DFT results

1. cubic Ag2O, +0.8% strain applied along the [110] axis: DFT-PBE (remark: without LO-TO splitting) highest zone-center phonon frequency 516 cm-1; vs expt.: unstrained Ag2O (Pn-3m): highest zone-centre phonon 540 cm⁻¹ (powder, 300 K, far-infrared absorption)
2. KAlTe2 in P3m1: SevenNet-0 (machine-learned potential) lowest optical phonon at the zone centre (negative if imaginary) 31.95 cm⁻¹
3. Mo in Fm-3m: DFT-PBE density of states within about 0.2 eV of the Fermi level 1.314 states/eV per atom, mean Fermi velocity 5.263 10⁵ m/s
4. TaReS4 in P-6m2, under 6 GPa pressure: r2SCAN+rVV10 volume 17 Å³/atom
5. InAlAsSb in R3m: DFT-PBE (remark: without LO-TO splitting) highest zone-center phonon frequency 332 cm-1
6. Ga2AsBr in R3m, (0001) in-plane biaxial strain of +1%: rev-vdW-DF2 volume 29 Å³/atom
7. HfVNb2N4 in P2/m, (100) in-plane biaxial strain of +1.6%: PET-OMAD-S (machine-learned potential) energy relative to the unstrained cell 6.607 meV/atom, mean in-plane stress, positive in tension 6.043 GPa
8. HfZr2TiO8 in Cmm2, -4.5% biaxial strain in the (001) plane, other dimensions held: DFT-HSE06 calculated band gap 4.6 eV
9. Zr3ZnN in Cmcm: optB88-vdW (remark: doubtful: it includes the strain energy of another functional's geometry) formation energy -1.1 eV/atom
10. NaBiS2 in Fdd2: DFT-PBEsol calculated band gap 1.2 eV; vs expt.: NaBiS2 (alloy, Fm-3m): band gap 1.4 eV (nanostructure, optical absorption)
11. WVS4, sheet: DFT-r2SCAN density of states within about 0.2 eV of the Fermi level 0.432 states/eV per atom
12. Ga2AlAs3 in I-4m2: DFT-PBE calculated smallest direct gap 0.898 eV
13. Ga3P2Sb in P3m1, on the lattice of In3P2Sb: MACE-MPA-0 (machine-learned potential) shear modulus (Hill average) 22.25 GPa, Young's modulus (Hill average) 43.98 GPa, elastic constant C11 50.81 GPa, elastic constant C12 3.84 GPa, elastic constant C13 -2.78 GPa, elastic constant C33 34.64 GPa
14. Ba2CaAs2 in Cmc21, (001) in-plane biaxial strain of +3.6%: DFT-PBEsol calculated smallest direct gap 0.954 eV
15. MgZnO2 in P4/mmm, (001) in-plane biaxial strain of +1.5%: rigid-ion Morse (force field) energy relative to the unstrained cell 4.105 meV/atom, mean in-plane stress, positive in tension 4.503 GPa
16. beta-cristobalite SiO2 in I-42d, (001) in-plane biaxial strain of +0.5%: SevenNet-0+D3(BJ) (machine-learned potential) volume 15 Å³/atom; vs expt.: unstrained SiO2 (P3221): volume 12.55 Å³/atom (diffraction)
17. TaWMo2Se8 in Pmm2, (010) in-plane biaxial strain of +1%: PBE+D3(BJ) longest distance from Ta to its first shell of neighbours 2.575 Å, strain normal to the (010) plane -0.353 %
18. Fe3CoNi2P3 in Amm2: DFT-PBE formation energy -0.5 eV/atom
19. Ge2SeTe, nanosheet, isotropic in-plane strain of +0.5%: r2SCAN+rVV10 electron affinity 3.6 eV
20. ZrSeTe, nanosheet, isotropic in-plane strain of -3%: DFT-PBE density of states within about 0.2 eV of the Fermi level 0.318 states/eV per atom, energy relative to the unstrained cell 15.75 meV/atom, mean in-plane stress, positive in tension -1.724 N/m
21. Ti3V2Ge3 in P63/mcm: DFT-PBE formation energy -0.6 eV/atom
22. tetragonal SrTiO3 in I4/mcm, -1% biaxial strain in the (001) plane: DFT (LDA) volume 11 Å³/atom; vs expt.: unstrained SrTiO3 (I4/mcm): volume 11.84 Å³/atom (diffraction)
23. IrCu3Al8 in C2: SevenNet-0 (machine-learned potential) bulk modulus 95 GPa
24. Ga2Te5 in I4/m: r2SCAN+D4 (remark: doubtful) static dielectric constant 22